r²SCAN gives As$_2$Nb$_3$P$_2$Ta [Cm] a density of states N(E) averaged over approximately E$_F$ ± 0.2 eV of 0.152 states/eV per atom.
PET-MAD-S 1.6 (machine-learned potential) predicts that Ge2STe [P4/mmm] has a cell volume per atom of 23.6 Å^3/atom.
r²SCAN predicts that B$_2$FeNi [Pmc2$_1$] (shear strain of +2.25% between the [001] and [010] directions) (remark: doubtful) has a density of states N(E) averaged over approximately E$_F$ ± 0.2 eV of 0.161 states/eV per atom.
GGA-PBEsol predicts that sodium manganese dioxide [P$\bar{1}$] (at 4.5 GPa) has a theoretical energy band gap of 1.28 eV.
PBE+D3(BJ) predicts that MoS$_4$Se$_2$W$_2$ [P3m1] has an a of 3.198 Å, a cell length c of 18.41 Å, a crystallographic density D$_x$ of 7.636 g/cm³, a mean distance to the closest neighbouring atom of 2.435 Å, a distance from selenium to the closest atom in its first coordination shell of 2.527 Å and a maximum distance from Se to its first-shell neighbors of 2.529 Å.
GGA-PBEsol gives rock-salt sodium fluoride a cell volume per atom of 12.4 Å^3/atom. Measurements on it find a volume of 12.49 Å³/atom (341 K, diffraction).
GGA-PBE predicts that Co$_3$Ge$_5$Sm$_2$ [C2/c] (remark: 4f levels left out) has a theoretical E$_g$ sampled on the k-grid (possibly larger than the full-zone gap, set to 0 when less than 0.1 eV) of 0.00 eV.
CHGNet 0.3.0 (machine-learned potential) predicts that GaO$_3$Sc [R3c] has a cell volume per atom of 11.0 Å^3/atom.
GGA-PBEsol gives AlAs$_3$In$_6$P$_4$ [R3m] a formation energy from the elements of -0.23 eV atom⁻¹.
LDA gives strontium aluminum niobate [P4/mmm] a theoretical energy band gap of 0.45 eV.
GGA-PBEsol predicts that GaGeN$_2$ [P6$_3$/mmc] has a cell volume per atom of 11.8 Å^3/atom.
MACE-MPA-0 (machine-learned potential) gives CdS$_5$Zn$_4$ [R3m] ((10$\bar{1}$0) plane strained biaxially by +2.4%) a cell volume per atom of 21.9 Å^3/atom.
LDA gives AuBiH4 [Cmmm] (at 2 GPa) a density of states N(E) averaged over approximately E$_F$ ± 0.2 eV of 0.244 states/eV per atom.
GGA-PBEsol gives rock-salt silicon carbide a crystallographic density D$_x$ of 4.026 g/cm³, a mean distance to the closest neighbouring atom of 2.022 Å, an a of 4.044 Å and a shortest distance between silicon and a neighbouring atom of 2.022 Å. As measured, SiC (2H, P63mc) has a density of 3.214 g/cm³.
WC predicts that MgO$_2$Zn [P3m1] (+3.6% uniaxial deformation along [0001]) has a theoretical energy band gap of 1.55 eV. When MgO2Zn (alloy, P63mc) is measured, the band gap is 4.5 eV (film).
LDA gives PbS$_2$Sn [P4mm] a theoretical min. direct gap of 0.661 eV.
PBE+U gives KFeTe2 [C2/c] (-1.5% biaxial strain in the (010) plane) (remark: doubtful: it includes the strain energy of another functional's geometry) a total energy per atom referenced to zero strain of 10.56 meV per atom.
BLYP gives Mg$_2$Zn [P$\bar{6}$2m] (remark: doubtful: it includes the strain energy of another functional's geometry) an energy difference ΔE with respect to the P$\bar{6}$m2 phase of -6.68 meV per atom.
GGA-PBEsol predicts that AsBiLi$_2$O$_6$ [R3] has a cell volume per atom of 11.0 Å^3/atom.
AM05 predicts that RbCuAlN2 [P-4m2] (+1% biaxial strain in the (001) plane) has a net magnetic moment μ of 0.07 μ_B/atom.
r²SCAN predicts that In2GaAlO6 [R3] has a theoretical energy band gap of 2.76 eV.
PBE0@PBE predicts that Li2TaNbO6 [R3] (+1.2% biaxial strain in the (0001) plane) has a theoretical min. direct gap of 6.734 eV.
LDA predicts that InBN2 [P-6m2] (remark: doubtful: it includes the strain energy of another functional's geometry) has a formation energy from the elements of 0.90 eV atom⁻¹.
HSE06@PBE gives Ge$_3$N$_8$Si$_3$ [C2] (-3% uniaxial deformation along [001]) a theoretical energy band gap of 4.45 eV.